Calculated properties

r²SCAN predicts that YBS3 [C2/m] has a volume of 18.2 Å³/atom. r2SCAN+SOC predicts that TaNbGe [Fmmm] has a volume of 16.9 Å³/atom. PBEsol gives CaInAlCl5F [P1] a volume of 25.4 Å³/atom. PET-OMAD-S (machine-learned potential) gives cobalt monogermanide [Pnma] (-3% (010) biaxial strain) a volume of 12.6 Å³/atom. PET-OMAD-S (machine-learned potential) gives ordered Mg0.25Zn0.75Se0.75Te0.25 [Pmm2] a volume of 24.7 Å³/atom. r²SCAN gives silver dicyanamide [Pnma] (ε_[001] = -2%, uniaxial) a volume of 14.6 Å³/atom. Measurements on unstrained AgC2N3 (Pnma) find a volume of 14.53 Å³/atom (diffraction). TM gives Ba2SeS [P4/mmm] a volume of 34.2 Å³/atom. HSE06 gives ordered In0.5GaAl0.5NAs [Pm] a volume of 17.3 Å³/atom. r²SCAN gives YAlO2S [P4mm] a volume of 14.6 Å³/atom. HSE06 predicts that beryllium selenide [P42/mnm] (ε_[001] = +2%, uniaxial) has a volume of 18.0 Å³/atom. LDA gives TiTa3C2 [P3m1] a volume of 13.2 Å³/atom. WC predicts that Mg2Nb2Ti [I4/mmm] has a volume of 18.6 Å³/atom. HISS gives TaNi2Al [Fm-3m] a volume of 12.9 Å³/atom. r²SCAN predicts that BaAl2Te4 [I422] has a volume of 36.1 Å³/atom. Measurements on BaAl2Te4 (P4/nbm) find a volume of 34.77 Å³/atom (diffraction). r2SCAN+SOC predicts that Hf4InSnN2 [P-6m2] has a volume of 16.6 Å³/atom. HSE12s predicts that Cu10InSn [C2/m] (-2.4% biaxial strain in the (010) plane) has a volume of 13.5 Å³/atom. LDA gives Mg2ZnO3 [P-3m1] a volume of 9.3 Å³/atom. vdW-DF3-opt1 predicts that AgAlSiSe4 [I-4] has a volume of 24.0 Å³/atom. PBEsol predicts that RbScGeCl6 [P312] (-0.75% (10-10) biaxial strain) has a volume of 30.5 Å³/atom. PET-MAD-S 1.6+D3(BJ) (machine-learned potential) gives phosphorus pentafluoride [P63/mmc] (at p = 1 GPa) a volume of 12.0 Å³/atom. PBEsol gives Ti2PtRhCu2Al2 [P-4m2] a volume of 13.9 Å³/atom. r2SCAN+rVV10 gives CuCdGaSe3 [Cm] a volume of 23.6 Å³/atom. r2SCAN+SOC predicts that CaCu4As2 [R-3m] has a volume of 15.9 Å³/atom. r²SCAN predicts that TaCu2Al [P4/mmm] has a volume of 13.7 Å³/atom. PBEsol gives Li3LuSc2Te6 [P-31m] a volume of 25.2 Å³/atom. HSE06 predicts that MgV2O6 [C2/m] has a volume of 13.2 Å³/atom. Measurements on MgV2O6 (C2/m) find a volume of 11.28 Å³/atom (diffraction). PET-MAD-S 1.6 (machine-learned potential) gives tin selenide [P21/m] (at p = 1.5 GPa) a volume of 28.6 Å³/atom. Experimentally, SnSe (Fm-3m) at ambient pressure has a volume of 27.27 Å³/atom (diffraction). LDA predicts that Al5InAs6 [P-31m] has a volume of 18.6 Å³/atom. BEEF-vdW gives Ni3Al2Si [P4/mmm] a volume of 11.8 Å³/atom. HSE06 gives Ba2TlTaO6 [Fm-3m] (ε_[001] = -1.6%, uniaxial) a volume of 14.8 Å³/atom. WC predicts that MgY3N [Pm-3m] has a volume of 22.6 Å³/atom. PBEsol predicts that ScAl2N3 [I-4m2] has a volume of 11.6 Å³/atom.